Computed values

formula	space group	system	theory	remark	result	expt.
TaTiC2(110) slab	P4/mmm	10.9 Å film	PET-MAD-S 1.6 (machine-learned potential)	-	surface energy 1.77 J/m²	-
TaMoS3Se	P3m1	neutral antisite Se on the S sublattice (SeS) (site 2 of 3), 24-atom cell, from the pure elements	DFT (PBEsol)	doubtful: it includes the strain energy of another functional's geometry	formation energy 0.66 eV	-
Hf2ZrTi2S10	C2	two-dimensional structure, 2 layers	PBE+D3(BJ)	-	ionization energy 6.11 eV	-
CuAu-ordered Ga2PAs	-	neutral Ga vacancy defect (VGa), 32-atom cell, from the pure elements	AM05	doubtful: it includes the strain energy of another functional's geometry	formation energy 3.80 eV	-
GaSe (gallium selenide)	P-6m2	two-dimensional structure, 1 layer	PBE+D3(BJ)	-	ionization energy 5.83 eV	GaSe (P-6m2): ionisation energy 5.4 eV (ultraviolet photoemission in ultrahigh vacuum)
Pd (palladium)	-	(001) surface plane, 15.5 Å film	DFT (PBE)	-	density of states within about 0.2 eV of the Fermi level 2.161 states/eV per atom	-
Sc5Ga3O12	R3	-	PBE+rVV10L	doubtful: it includes the strain energy of another functional's geometry	energy of mixing from Sc2O3 and Ga2O3 in the R-3c structure 27.68 meV/atom	-
MoW3S8	Imm2	V substituting for W (site 1 of 2), 1 in 6	r2SCAN+rVV10	doubtful: it includes the strain energy of another functional's geometry	substitution energy -0.23 eV	-
millerite (nickel(II) sulfide)	-	(11-20) surface plane, 4.7 Å film	r2SCAN meta-GGA	doubtful: it includes the strain energy of another functional's geometry	surface energy 0.75 J/m²	-
GaAlN2(010) slab	Pmc21	16.5 Å film	r2SCAN meta-GGA	-	ionization energy 5.98 eV	-
SnCuO2	P4mm	-	r2SCAN+D3(BJ)	-	density of states within about 0.2 eV of the Fermi level 0.353 states/eV per atom; mean Fermi velocity 3.885 10⁵ m/s	-
Mo2Ga5	P4/mbm	(100) surface, 13.7 Å film	PET-OMat-S (machine-learned potential)	-	surface energy 1.35 J/m²	-
GaAlAs2(100) slab	Pmn21	10.1 Å film	HSE06@PBE	-	electron affinity 4.09 eV	-
LaNi2SnSi(100) slab	I4mm	4.3 Å film	r2SCAN meta-GGA	-	density of states within about 0.2 eV of the Fermi level 0.609 states/eV per atom	-
WMoSe4	Pmma	sheet, 2 layers	r2SCAN+rVV10	-	cleavage energy 0.38 J/m²	-
LaB4C2	Amm2	neutral B vacancy defect (VB) (8-fold site), 28-atom cell	vdW-DF-C09	doubtful	density of states within about 0.4 eV of the Fermi level 0.099 states/eV per atom	-